DFT results

Task: estimate the r²SCAN result for ScMoAl (Pnma).
Answer: shear modulus 62 GPa and Young's modulus 157 GPa

Task: estimate the r²SCAN result for NaBa2ReO6 (Fm-3m).
Answer: volume 14.3 Å³ per atom
Measurements on it find a volume of 14.18 Å³/atom (diffraction).

Q: What does r2SCAN+rVV10 give for Zn<sub>3</sub>TiGe<sub>2</sub>O<sub>9</sub> (P-3)?
A: The formation energy is -2.10 eV per atom.

Q: What does optB86b-vdW give for InCl (Cmcm)?
A: The volume is 28.8 Å³ per atom.
Measurements on InCl (P213) find a volume of 29.56 Å³/atom (diffraction).

Q: What does an estimate of Ce³⁺'s light (PBEsol ΔSCF and a learned potential's force constants, scaled to measurement) give for Cs2NaLaH6 (Fm-3m, No. 225)?
A: The estimated energy of Ce³⁺'s 5d-4f emission is 2.13 eV.

Task: estimate the r2SCAN+rVV10 result for BeAl2SbAsTe (P3m1).
Answer: computed band gap 0.96 eV

Task: estimate the r2SCAN, of the electrons alone, at long wavelengths result for rutile-type SiO<sub>2</sub>.
Answer: refractive index 1.805 and birefringence 0.046
When it is measured, the refractive index is 1.799 (stishovite, at 589 nm, single value) and the size of the birefringence is 0.027 (stishovite, at 589 nm, uniaxial positive).

Q: What does r2SCAN+U give for NiCr<sub>2</sub>O<sub>7</sub> (Pa-3)?
A: The net magnetic moment is 0.00 μB per atom.

Task: estimate the RPBE against the same mixture relaxed again result for Y<sub>3</sub>ThGe<sub>3</sub> (R3c) (compare: mixture).
Answer: energy in RPBE above the mixture of its competing phases 36 meV per atom

Q: What does r2SCAN+rVV10 give for the (001) surface plane of Sr<sub>2</sub>MgO<sub>2</sub>Cl<sub>2</sub> (I4/mmm)?
A: The surface energy is 0.27 J/m².

Task: estimate the r²SCAN result for the (100) surface plane of ThP (Fm-3m).
Answer: work function 2.92 eV

Q: What does LDA give for the (001) surface plane of K<sub>4</sub>Sc<sub>14</sub>Se<sub>21</sub> (C2/m)?
A: The surface energy is 0.30 J/m².

Task: estimate the RPBE result for the (001) surface plane of Cr<sub>3</sub>Ir<sub>2</sub>Au<sub>2</sub> (I4/mmm) (remark: on (001), next to Au).
Answer: barrier to splitting gaseous H2 in RPBE 1.16 eV, transition-state energy for splitting H2 in RPBE 1.16 eV and energy of H2's fragments side by side in RPBE 0.74 eV

Task: estimate the PBEsol ΔSCF, scaled to measurement result for Lu<sub>3</sub>AlO<sub>6</sub> (R-3).
Answer: estimated energy of Ce³⁺'s lowest 4f-5d absorption 3.10 eV

Task: estimate the r²SCAN result for SrZn<sub>12</sub> (I4/mmm).
Answer: shear modulus 43 GPa and Young's modulus 108 GPa

Task: estimate the HSE result for wurtzite InSb.
Answer: computed band gap 0.36 eV
Measurements on InSb (zinc blende, F-43m) find a band gap of 0.24 eV.